First-principles data

crystal; symmetry; observed; method; remark; result
orthorhombic Ag1 Sc1 Si1 Sn1; Pmmm; -; r²SCAN; -; "density 6.487 g/cm³; mean distance to the nearest neighbour 2.872 Å; lattice constant a 4.046 Å; lattice constant b 4.078 Å; lattice constant c 4.649 Å; mean distance from the Si site to its 12 nearest neighbours 3.015 Å"
rhombohedral ordered Si0.375Ge0.625; R3m; -; r²SCAN; -; "density 4.273 g/cm³; mean distance to the nearest neighbour 2.402 Å; lattice constant a 3.947 Å; lattice constant c 38.66 Å; mean distance from the Si site to its 4 nearest neighbours 2.395 Å"
tetragonal Ca4 Cl1 Sb1 Te2; I4/mmm; -; HSE; -; "density 3.787 g/cm³; mean distance to the nearest neighbour 3.110 Å; lattice constant a 6.269 Å; lattice constant c 12.78 Å; mean distance from Ca to its 6 nearest neighbours 3.155 Å"
tetragonal Ag1 N1 Pd1 Sr2; P4/mmm; -; r²SCAN; -; "density 5.959 g/cm³; mean distance to the nearest neighbour 2.523 Å; lattice constant a 5.316 Å; lattice constant c 3.979 Å; mean distance from the Pd site to its 2 nearest neighbours 1.990 Å"
tetragonal As1 Be2 Ca1 P1; I4mm; -; HSE; -; "density 3.310 g/cm³; mean distance to the nearest neighbour 2.412 Å; lattice constant a 3.648 Å; lattice constant c 12.37 Å; mean distance from the Ca site to its 20 nearest neighbours 3.416 Å"
K2Be2PAs; P-6m2; -; r²SCAN; -; "density 2.573 g/cm³; mean distance to the nearest neighbour 2.593 Å; lattice constant a 3.811 Å; lattice constant c 10.37 Å; mean distance from the K site to its 12 nearest neighbours 3.400 Å"
rhombohedral As1 Cd1 I1 Sr1; R-3m; -; r2SCAN+D3(BJ); -; "density 5.172 g/cm³; mean distance to the nearest neighbour 2.977 Å; lattice constant a 4.509 Å; lattice constant c 43.97 Å; mean distance from the Cd site to its 4 nearest neighbours 2.757 Å"
rhombohedral Cr1 Fe1 Ni3 Pd1; R3m; -; r²SCAN; not the ground state; "density 8.715 g/cm³; mean distance to the nearest neighbour 2.471 Å; lattice constant a 4.760 Å; lattice constant c 11.37 Å; mean distance from Ni to its 6 nearest neighbours 2.367 Å; mean distance from Fe to its 6 nearest neighbours 2.341 Å"
rhombohedral Hf1 O6 Pb2 Zr1; R3; -; GGA-PBEsol; -; "density 7.864 g/cm³; mean distance to the nearest neighbour 2.123 Å; lattice constant a 5.533 Å; mean distance from Hf to its 6 nearest neighbours 2.084 Å; mean distance from Zr to its 6 nearest neighbours 2.098 Å"
MgY3O; Pm-3m; -; GGA-PBEsol; -; "density 4.672 g/cm³; mean distance to the nearest neighbour 2.587 Å; lattice constant a 4.779 Å; mean distance from the Y site to its 2 nearest neighbours 2.389 Å"
fergusonite YNbO4; C2/c; density 5.52 g/cm³, a = 7.645, b = 10.999, c = 5.317 Å (structure refinement by Weitzel & Schröcke, on the paper's own axes); r²SCAN; -; "density 5.527 g/cm³; mean distance to the nearest neighbour 1.953 Å; lattice constant a 7.081 Å; lattice constant b 10.98 Å; lattice constant c 5.092 Å; β of the conventional cell 131.8 °"
monoclinic Ag2 Ge1 Hg1 S1 Te3; Cm; -; r²SCAN; -; "density 6.295 g/cm³; mean distance to the nearest neighbour 2.517 Å; lattice constant a 8.915 Å; lattice constant b 8.808 Å; lattice constant c 7.468 Å; β of the conventional cell 125.6 °"
KBi2NbO6; C2/m; -; HSE; -; "density 6.583 g/cm³; mean distance to the nearest neighbour 2.077 Å; lattice constant a 12.71 Å; lattice constant b 5.636 Å; β of the conventional cell 108.2 °; mean distance from the Bi site to its first shell of neighbours 2.503 Å"
ZnThN2; Pmmn; -; HSE; -; "density 8.725 g/cm³; mean distance to the nearest neighbour 2.230 Å; lattice constant a 3.679 Å; lattice constant b 4.196 Å; lattice constant c 8.023 Å; mean distance from Zn to its 4 nearest neighbours 2.186 Å"
GaInAs2; R-3m; -; GGA-PBEsol; -; "density 6.751 g/cm³; mean distance to the nearest neighbour 2.700 Å; lattice constant a 3.878 Å; lattice constant c 18.94 Å; mean distance from the In site to its 6 nearest neighbours 2.826 Å"
ScAlIn; F-43m; -; r²SCAN; -; "density 4.524 g/cm³; mean distance to the nearest neighbour 2.813 Å; lattice constant a 6.497 Å; mean distance from the Al site to its 8 nearest neighbours 2.813 Å"